How well do first-principles methods describe Li4(BH4)(NH2)3 (I213)?

Volume: calculated: HSE06 hybrid DFT 8.16 Å³/atom; r2SCAN meta-GGA 7.97 Å³/atom | measured: 8.44 Å³/atom (293 K, diffraction)